Computed values

GGA-PBE predicts that Co₈RuSb₈Zn₇ (Fm3̄m) has a maximum local spin moment of 0.000 μB. GGA-PBEsol predicts that NiO₄W (P2/c) (+3% axial strain in the [100] direction) (remark: not the ground state) has a maximum local spin moment of 1.507 μB, an E(ε) − E(0) of 4.383 meV/atom and an axial stress under uniaxial loading (tensile positive) of 4.547 GPa. When unstrained NiO4W (P2/c) is measured, the ordered moment is 2.25 μB (single crystal, for Ni, single-crystal neutron diffraction). HSE06 hybrid DFT gives O₆Pb₂RuTi (Pmm2) a maximum local spin moment of 1.108 μB. GGA-PBE predicts that KO₅V₂ (Pmmn) has a maximum local spin moment of 0.611 μB. r2SCAN meta-GGA predicts that CdCrCsF₆ (Imma) has a maximum local spin moment of 2.860 μB. LAK gives EuHfKMoO₆ (F4̄3m) a maximum local spin moment of 6.403 μB. PBE+U gives Cr₃Li₂O₈Os (R3m) a maximum local spin moment of 2.960 μB. rSCAN predicts that Bi₂BrDyO₄ (P4/mmm) has a maximum local spin moment of 4.850 μB. r2SCAN meta-GGA predicts that AsCoO₄Tl (C2/c) has a maximum local spin moment of 2.650 μB. GGA-PBEsol gives MnP-type FeP (+3% (001) biaxial strain) a maximum local spin moment of 0.645 μB, an E(ε) − E(0) of 24.43 meV/atom and a mean in-plane normal stress in the tension-positive convention of 11.30 GPa. When unstrained FeP (MnP type, Pnma) is measured, the ordered moment is 0.41 μB (for Fe, double helix). r2SCAN meta-GGA gives Li₂O₇V₃ (Fmmm) a maximum local spin moment of 1.080 μB. PBE+U predicts that As₂Fe₂O₈Sr (R3̄) has a maximum local spin moment of 3.780 μB. PBE+U predicts that Ba₂F₈FeMn (P2₁/m) has a maximum local spin moment of 4.660 μB. PBE+U predicts that Cs3Cr2O2F7 (C2/c) has a maximum local spin moment of 2.170 μB. GGA-PBE predicts that CrCsP₂Se₇ (C2) (+1% [100] uniaxial strain, lateral dimensions fixed) has a maximum local spin moment of 2.848 μB, an E(ε) − E(0) of 0.440 meV/atom and an axial stress under uniaxial loading (tensile positive) of 0.474 GPa. PBE+U predicts that F₇Fe₂LiNa (Imma) has a maximum local spin moment of 4.420 μB. GGA-PBE gives C₂GaHg₂Ni₅ (P4/mbm) a maximum local spin moment of 0.000 μB. PBE+U predicts that F₅FeMn (C2/c) has a maximum local spin moment of 4.650 μB. PBE+U predicts that AsNi₆O₁₂Sb (F4̄3m) has a maximum local spin moment of 1.690 μB. optB88-vdW gives ordered MnSe₀.₅Te₀.₅ (P6̄m2) a maximum local spin moment of 4.195 μB. HSE03 predicts that GdLaO₆V₂ (P4/mmm) (remark: not the ground state) has a maximum local spin moment of 7.016 μB. r2SCAN meta-GGA predicts that Au₃Mn₂Ni₃ (P4̄m2) has a maximum local spin moment of 4.103 μB. GGA-PBE predicts that CoO₂SeSr (P4/mmm) (lattice parameters set to SrCoSO₂ values) has a maximum local spin moment of 1.841 μB. r2SCAN meta-GGA predicts that RbNa2FeO3 (Pnma) has a maximum local spin moment of 3.850 μB. PBE+U predicts that Mg2CrGaO5 (P63/mmc) has a maximum local spin moment of 3.040 μB. r2SCAN meta-GGA gives F₅Fe₄O₃ (Amm2) (-2.25% axial strain in the [010] direction) a maximum local spin moment of 4.054 μB. r2SCAN meta-GGA predicts that Ga₂Ni₂O₉Sb₂ (Pbam) has a maximum local spin moment of 1.360 μB. r2SCAN meta-GGA gives ordered Na₀.₂₅Li₀.₇₅FeO₂ (P1̄) a maximum local spin moment of 4.090 μB. GGA-PBE predicts that Fe2Ni3Cd3Ga2 (Cmcm) has a maximum local spin moment of 2.460 μB. PBE+U gives Li2FeAs2O7 (P-1) a maximum local spin moment of 3.750 μB. GGA-PBEsol gives Cl₃Fe (Pm3̄m) (under an applied pressure of 2 GPa) a maximum local spin moment of 3.493 μB. When Cl3Fe (R-3) at ambient pressure is measured, the ordered moment is 4.3 μB (for Fe, 4.2 K). LDA+U predicts that Hf3VS8 (P-3m1) (+1% biaxial strain in the (0001) plane) has a maximum local spin moment of 1.799 μB.